DFT results

[GW (G0W0 from PBEsol)] ordered Hf0.5Zr0.5O2 (Pc), (001) in-plane biaxial strain of -1.5%: calculated energy gap = 5.67 eV
[MS2] Mn6GaSn (P-6m2), spins ferromagnetic: calculated energy gap = 0.00 eV
[GW (G0W0 from PBE)] alpha-GeS, (100) in-plane biaxial strain of +2.4%: calculated energy gap = 1.78 eV; vs experiment: unstrained GeS (orthorhombic layered alpha-GeS, Pnma): band gap 1.69 eV (0 K, optical absorption)
[rev-vdW-DF2] ZrPtSe4 (P2/m), +1.12% shear strain between [001] and [010] (remark: doubtful: so small a gap may close between the k-points): calculated energy gap = 0.08 eV
[DFT (PBEsol)] HfSrSb2Se2 (P4mm): calculated energy gap = 0.00 eV
[DFT-LDA] rock-salt TaC (Fm-3m), uniaxial strain ∥ [111]: +2%: calculated energy gap = 0.00 eV
[GW (G0W0 from PBE)] LiC (Immm), (010) in-plane biaxial strain of +3%: calculated energy gap = 5.42 eV
[PW91] AuCs2AsI6 (P4/mmm), P4/mmm site ordering, fraction of unlike pairs = 33%: calculated energy gap = 0.00 eV
[r2SCAN meta-GGA] CdTe (P6_3/mmc), fixed MnTe cell: calculated energy gap = 0.00 eV; vs experiment: unstrained CdTe (phase not stated): band gap 1.44 eV (298 K, one of two polymorphs)
[DFT (PBEsol)] B2 AlRh (Pm-3m), P = 12 GPa: calculated energy gap = 0.00 eV
[DFT (PBE)] Cu2Zn (I4/mmm), (001) in-plane biaxial strain of -1%: calculated energy gap = 0.00 eV
[r2SCANh] ScGaN2 (R-3m), on the lattice of ScInN2: calculated energy gap = 2.55 eV
[DFT (PBE)] NbWCSi (R3m), (0001) in-plane biaxial strain of +3.6%: calculated energy gap = 0.00 eV
[PBE0@PBE] WLa2O6 (P2_12_12_1): calculated energy gap = 5.89 eV
[DFT (PBE)] Mo2W5 (C2/m), (010) in-plane biaxial strain of -1.6%: calculated energy gap = 0.00 eV
[HSE06 hybrid DFT] TiLi4O4 (Cmcm), [001]–[010] shear strain: +4.5%: calculated energy gap = 6.40 eV
[GW (G0W0 from PBEsol)] zinc-blende BeSe (F-43m), -1% uniaxial strain along [110]: calculated energy gap = 3.54 eV; vs experiment: unstrained BeSe (adamantine, F-43m): band gap 4.3 eV (300 K)
[PBE+D3(BJ)] Bi2Ag3K3 (P-6m2): calculated energy gap = 0.00 eV
[LAK] PbAg2O2 (C2/c), uniaxial strain ∥ [100]: -3%: calculated energy gap = 1.69 eV
[AM05] ordered CuIn0.5Ga0.5Se2 (I-42m), uniaxial strain ∥ [001]: +0.75%: calculated energy gap = 0.00 eV
[DFT (PBEsol)] Zn2CdS2Te (P3m1), (11-20) in-plane biaxial strain of -0.5%: calculated energy gap = 0.00 eV
[revPBE] ordered Sr0.5Ca0.5TiO3 (Fm-3m), fixed SrPbTi2O6 cell: calculated energy gap = 1.85 eV
[HSE06@PBE] GaAs (R-3m): calculated energy gap = 0.74 eV; vs experiment: GaAs (phase not stated): band gap 1.4 eV (n+ layer, rounded value)
[DFT-LDA] Ta2LiAgO6 (Cmmm): calculated energy gap = 1.57 eV